Calculated properties

MS0 gives Ca4AsPF2 (space group Pmm2) a CBM effective mass of 0.35 mₑ.

MACE-MPA-0 (machine-learned potential) predicts that Zr5Mo (space group C2/m) has a formation energy of 0.01 eV per atom.

r2SCAN predicts that VCrTi2Ta2C6 (space group C2) (remark: doubtful) has a mass per unit volume of 8.600 g/cm³, a mean NN distance of 2.149 Å, a lattice parameter a of 5.317 Å, a lattice parameter b of 9.160 Å, a cell length c of 5.318 Å and a β (conventional cell) of 109.4 degrees.

HSE06 gives Cd3In3P3Se2S (space group Cm) a mass per unit volume of 5.007 g/cm³, a mean NN distance of 2.564 Å, a lattice parameter a of 7.291 Å, a lattice parameter b of 12.63 Å, a cell length c of 7.360 Å and a β (conventional cell) of 109.3 degrees.

HSE06 gives CsTlZrF6 (space group P312) a calculated band gap E_g of 6.22 eV.

MS2 gives TaPtCuAl (space group F-43m) a D(E) averaged from about 0.2 eV below to about 0.2 eV above E_F of 0.487 states/eV per atom and a mean carrier speed at the Fermi energy of 4.717 10⁵ m/s.

PBEsol gives Pt2AgZn (space group Pmm2) an average volume per atom of 15.0 Å³/atom.

HSE06 predicts that MoCuAl4 (space group R-3m) (remark: doubtful: it includes the strain energy of another functional's geometry) has a formation energy of 0.10 eV per atom.

HSE06 gives CsRbAu2F8 (space group Imm2) an average volume per atom of 19.5 Å³/atom.

HSE06 predicts that Sn2OFBr (space group Cmme) (+5.4% shear strain between [010] and [001]) has a calculated minimum direct band gap of 2.685 eV.

HISS gives ZrTi5Sn2 (space group I4/mmm) a D(E) averaged from about 0.4 eV below to about 0.4 eV above E_F of 0.793 states/eV per atom and a highest Γ-point phonon frequency of the simulation cell of 269.3 cm-1.

rVV10 gives Sn2ZrF8 (space group C2/m) (+1.2% biaxial strain parallel to (001)) a calculated band gap E_g of 3.81 eV.

optB86b-vdW predicts that δ-HfN (+1.8% [110]/[001] shear strain) has a D(E) averaged from about 0.2 eV below to about 0.2 eV above E_F of 0.303 states/eV per atom, a mean carrier speed at the Fermi energy of 10.80 10⁵ m/s, a direction-averaged Drude plasma frequency of 9.167 eV, a ⟨ρλ⟩ (orientational average) of 6.639 10⁻¹⁶ Ω m², an energy difference ΔE with respect to the unstrained lattice of 1.278 meV atom⁻¹ and a shear stress component of 2.004 GPa. In experiments on HfN (Fm-3m), the plasma energy is 7.3 eV (film, 295 K, Drude-Lorentz fit to published optical spectra).

TPSS predicts that MoGeO2 (space group C2/m) (-1% biaxial strain in the (010) plane) (remark: doubtful) has a D(E) averaged from about 0.2 eV below to about 0.2 eV above E_F of 0.336 states/eV per atom.

PBEsol gives AcAg2BSe3S (space group P1) an average volume per atom of 21.4 Å³/atom.

HSE06 gives InGaAsP (space group P-4m2) a wavenumber of the lowest-lying optical phonon at the Brillouin zone centre (negative if imaginary) of 54.36 cm-1.

PBEsol predicts that Ge2BiSbSe5 (space group Cm) has a wavenumber of the lowest-lying optical phonon at the Brillouin zone centre (negative if imaginary) of -45.06 cm-1.

LDA predicts that Zr2NiAl (space group Pmm2) has a D(E) averaged from about 0.2 eV below to about 0.2 eV above E_F of 1.019 states/eV per atom and a mean carrier speed at the Fermi energy of 1.961 10⁵ m/s.

PBEsol predicts that Ca2HgF6 (space group Immm) has a Debye temperature derived from elastic moduli of 343.4 K.

r2SCAN gives Mg2Pd3Ga (space group P-3m1) a mass per unit volume of 8.002 g/cm³, a mean NN distance of 2.659 Å, a lattice parameter a of 4.419 Å, a cell length c of 5.369 Å and a ⟨d⟩ from the Ga site to its 8 NNs of 2.689 Å.

HSE06 predicts that BeTe (space group F-43m) (+1.5% [110]/[001] shear strain) has a calculated band gap E_g of 2.60 eV. Measurements on unstrained BeTe (F-43m) find a band gap of 2.8 eV.

HISS gives CaInAlCl6 (space group P312) a calculated band gap E_g of 4.97 eV.

TM gives TaNi4Cu (space group F-43m) a formation energy of -0.20 eV per atom.

HSE06 predicts that BaCu2O2 (space group I41/amd) (+4.5% [001]/[100] shear strain) has a calculated band gap E_g of 2.56 eV.

BEEF-vdW gives TiCu2 (space group P6/mmm) a D(E) averaged from about 0.2 eV below to about 0.2 eV above E_F of 0.811 states/eV per atom and a mean carrier speed at the Fermi energy of 3.720 10⁵ m/s.

PET-MAD-S 1.6 (machine-learned potential) predicts that Pb4P2IBr (space group P2/m) has an average volume per atom of 30.7 Å³/atom.

HSE06 predicts that rutile SnO2 (space group P42/mnm) (+3.6% biaxial strain parallel to (110)) has a calculated band gap E_g of 2.03 eV. In the lab, unstrained SnO2 (P42/mnm) shows a band gap of 3.6 eV (300 K, optical).

r2SCAN gives SrMg2Hf2O7 (space group I4/mmm) a hole effective mass m_h* harmonically averaged over directions of 1.659 mₑ.

PET-OMat-S+D3(BJ) (machine-learned potential) predicts that ZnSiN2 (space group R-3m) has a Voigt–Reuss–Hill shear modulus of 94.04 GPa, a Young's modulus (Voigt–Reuss–Hill average) of 251.5 GPa, a C11 of 512.9 GPa, a C12 of 144.4 GPa, a C13 of 132.8 GPa and a C33 of 476.3 GPa.

MACE-MPA-0 (machine-learned potential) predicts that Sr2HfZr2O8 (space group C2/m) has a formation energy of -3.45 eV per atom.

r2SCAN predicts that Sc2AuIn (space group P4/mmm) (at 0.5 GPa) has a lattice parameter a of 3.363 Å, a cell length c of 7.355 Å, a mass per unit volume of 8.019 g/cm³, a mean NN distance of 2.964 Å, a shortest bond length from Sc to its first coordination sphere of 2.920 Å and a longest Sc bond length in the first coordination shell of 3.391 Å.

HSE06 gives Y3LiCu2 (space group P4/mmm) (same cell size and shape as Y3PdCu2) a calculated band gap E_g of 0.00 eV.